Simulation summary

vdW-DF2 gives AlB2-type chromium diboride an elastic constant C33 of 373 GPa, an elastic constant C44 of 115 GPa and an elastic constant C66 of 218 GPa. In the lab, it shows a C33 of 343.3 GPa (single crystal, 300 K, rectangular parallelepiped resonance), a C44 of 143.1 GPa (single crystal, 300 K, rectangular parallelepiped resonance) and a C66 of 233.2 GPa (single crystal, 300 K, rectangular parallelepiped resonance).